Calculated properties

compound; symmetry; case; expt.; method; remark; result
monoclinic CuBr2; C2/m; -1.6% biaxial strain in the (001) plane; -; LDA; -; "density of states within about 0.2 eV of the Fermi level 0.656 states/eV per atom; mean Fermi velocity 3.548 10⁵ m/s"
HfGeO4; Pmmn; -; -; PBEsol; doubtful; "mean electronic relative permittivity 5.660; long-wavelength refractive index (mean over directions) 2.379"
cubic perovskite LaAlO3; -; -; La2Al2O6 (R-3c): formation enthalpy -3588 kJ/mol (298 K); PBE; -; formation energy -3.31 eV per atom
orthorhombic In2GaAlAs4; Pmm2; -2.4% biaxial strain in the (100) plane; -; PBE+D4; -; "energy relative to the unstrained cell 11.65 meV/atom; mean in-plane stress, positive in tension -3.065 GPa"
tetragonal GeInSbSe4; I-4m2; -; -; PET-OMat-S (machine-learned potential); -; lowest optical phonon at the zone centre (negative if imaginary) -151.6 cm⁻¹
tetragonal Pb2SnHfO6; P4/mmm; on the lattice of Pb2SnTiO6; -; TPSS; -; theoretical smallest direct gap 2.561 eV
orthorhombic BaSrCuO3; Imm2; -1% biaxial strain in the (001) plane; -; PBE; -; volume 16.2 Å³ per atom
rhombohedral Zn2SnSiO6; R3; -; -; PBE; -; mean electron effective mass 0.24 electron masses
cubic perovskite RbPbBr3; -; -; -; PBE; -; volume 42.7 Å³ per atom
tetragonal Sc4InN5; I4/m; -; -; r²SCAN; -; "lattice constant a 7.187 Å; lattice constant c 4.536 Å; density 5.169 g/cm³; mean distance to the nearest neighbour 2.215 Å; shortest distance from N to its first shell of neighbours 2.202 Å; longest distance from N to its first shell of neighbours 2.344 Å"
tetragonal LaAuAl3; I4mm; -; -; PBEsol; -; lowest optical phonon at the zone centre (negative if imaginary) 82.08 cm⁻¹
trigonal Bi2O3; P-3m1; at 1.5 GPa; -; PBE; -; lowest optical phonon at the zone centre (negative if imaginary) 39.89 cm⁻¹
tetragonal Li4SrN2; I4_1/amd; -1.5% biaxial strain in the (001) plane; -; PBEsol; -; strain normal to the (001) plane 0.629 %
rhombohedral CaPbF4; R-3m; -; -; PBEsol; -; hole mass (harmonic mean over directions) 5.188 m_e
Ga2BiSbSe3Te3; -; sheet; -; LDA; doubtful; electron affinity 4.90 eV
trigonal LaBiSc2O6; P-3m1; -; -; SevenNet-0 (machine-learned potential); -; lowest optical phonon at the zone centre (negative if imaginary) 47.60 cm⁻¹
WSSe; -; sheet, +3.2% biaxial strain in its plane; -; SevenNet-l3i5 (machine-learned potential); -; "energy relative to the unstrained cell 29.23 meV/atom; mean in-plane stress, positive in tension 4.488 N/m"
cubic perovskite PbHfO3; -; at 5 GPa; PbHfO3 (Pbam) at ambient pressure: volume 14.12 Å³/atom (diffraction); revTPSS; -; volume 13.6 Å³ per atom
orthorhombic ScCu6Al6; Immm; -; -; PBE; -; volume 14.3 Å³ per atom
monoclinic W3MoSe2Te6; Pm; -; -; rev-vdW-DF2; -; formation energy -0.23 eV per atom
tetragonal Pb2ZrTiO6; P4/mbm; -; -; HSEsol; -; theoretical band gap 2.50 eV
cubic BaSrZr2O6; Fm-3m; -; -; optB88-vdW; without LO-TO splitting; highest zone-center phonon frequency 812 cm⁻¹
In2GaAlSe6; P-6m2; -; -; PBEsol; -; lowest optical phonon at the zone centre (negative if imaginary) -119.1 cm⁻¹
monoclinic In3GaAlP2As3; Cm; -; -; r²SCAN; -; "shortest distance from P to its first shell of neighbours 2.367 Å; longest distance from P to its first shell of neighbours 2.571 Å"
monoclinic YSc2Ga3N6; C2; +1% biaxial strain in the (010) plane; -; PBEsol; -; "hole mass (harmonic mean over directions) 0.411 m_e; energy relative to the unstrained cell 2.664 meV/atom; mean in-plane stress, positive in tension 4.043 GPa"
tetragonal ScAlN2; P4/mmm; -; -; rSCAN; -; "elastic constant C33 414.3 GPa; elastic constant C44 219.8 GPa"
monoclinic Pb4STe3; Pm; -; -; PBEsol; -; volume 31.6 Å³ per atom
2H-Au; -; -; -; r²SCAN; -; "density of states within about 0.2 eV of the Fermi level 0.288 states/eV per atom; mean Fermi velocity 13.42 10⁵ m/s"
orthorhombic SiO2; Ima2; -; -; GLLB-SC; doubtful; hole mass (harmonic mean over directions) 4.455 m_e
orthorhombic InTaO4; Cmmm; on the lattice of InVO4; -; PBE; -; "mean distance to the nearest neighbour 1.969 Å; mean distance from the Ta site to its 6 nearest neighbours 1.967 Å"
PtAg3; Pm-3m; +1.5% biaxial strain in the (001) plane; -; EAM (force field); -; volume 16.1 Å³ per atom
NaCdHBr2; Pmmm; -; -; HSE06@PBE; -; theoretical smallest direct gap 3.571 eV